Calculations on triclinic RuC4O4F6 (P-1) with r2SCAN+rVV10 yield a volume of 12.2 Å³/atom.

Calculations on tetragonal Ga2InAg3Se6 (I-4) with r2SCAN+rVV10 yield a volume of 25.5 Å³/atom.

Calculations on olivine-type SnCa2S4 with r2SCAN+rVV10 yield a volume of 26.4 Å³/atom.

Calculations on monoclinic Al(OH)2Cl·2H2O (C2/c) with r2SCAN+rVV10 yield a volume of 10.1 Å³/atom. As measured, Al(OH)2Cl·2H2O (C2/c) has a volume of 10.30 Å³/atom (296 K, diffraction).

With r2SCAN+U, we obtain for orthorhombic V10SrO15 (Cmce) a volume of 10.7 Å³/atom. In the lab, it shows a volume of 10.29 Å³/atom (diffraction).

Calculations on tetragonal Mn4Y8Ba5O21 (I4/m) with r2SCAN+U yield a volume of 14.6 Å³/atom.

With DFT (r2SCAN), we obtain for YScS3 (Pnma) a volume of 21.3 Å³/atom.

With DFT (r2SCAN), we obtain for Cu6TaNbS8 (P-4m2) a volume of 20.7 Å³/atom.

With DFT (r2SCAN), we obtain for hexagonal Be3ZnRbF9 (P-6c2) a volume of 13.3 Å³/atom.

Calculations on tetragonal Sn3Ba4O10 (I4/mmm) with DFT (r2SCAN) yield a volume of 15.1 Å³/atom.

With r2SCAN+rVV10, we obtain for orthorhombic MnSmCsSe3 (Cmcm) a volume of 31.0 Å³/atom. Experiment gives it a volume of 31.32 Å³/atom (153 K, diffraction).

Calculations on cubic Cr4AlCuTe8 (F-43m) with r2SCAN+rVV10 yield a volume of 25.8 Å³/atom.

Calculations on pyrochlore Ir2Ca2O7 with DFT (r2SCAN) yield a volume of 12.0 Å³/atom.

Calculations on tetragonal Bi2LuO4Cl (P4/mmm) with DFT (r2SCAN) yield a volume of 16.4 Å³/atom. In experiments on it, the volume is 16.18 Å³/atom (diffraction).

With r2SCAN+U, we obtain for perovskite CrSmO3 a volume of 11.3 Å³/atom. Experiment gives CrSmO3 (Pm-3m) a volume of 11.50 Å³/atom (diffraction).

With DFT (r2SCAN), we obtain for rhombohedral Y5C (R-3m) a volume of 28.5 Å³/atom.

With r2SCAN+rVV10, we obtain for monoclinic Al2MgCl8 (C2/c) a volume of 25.3 Å³/atom.

With r2SCAN+rVV10, we obtain for monoclinic Hf2MnTl2Se6 (C2/m) a volume of 27.0 Å³/atom.

Calculations on trigonal Ta2Ca4O9 (P-3c1) with DFT (r2SCAN) yield a volume of 13.4 Å³/atom.

Calculations on rhombohedral Cr3Al2NiS8 (R3m) with DFT (r2SCAN) yield a volume of 17.3 Å³/atom.

Calculations on monoclinic Li4O3H3Br (P2_1/m) with DFT (r2SCAN) yield a volume of 11.9 Å³/atom. When it is measured, the volume is 12.19 Å³/atom (diffraction).

Calculations on Tl2TiTeO6 (R3) with r2SCAN+rVV10 yield a volume of 16.6 Å³/atom.

With DFT (r2SCAN), we obtain for orthorhombic CuErBaS3 (Cmcm) a volume of 22.8 Å³/atom.

Calculations on triclinic AuPdF6 (P-1) with r2SCAN+rVV10 yield a volume of 13.2 Å³/atom.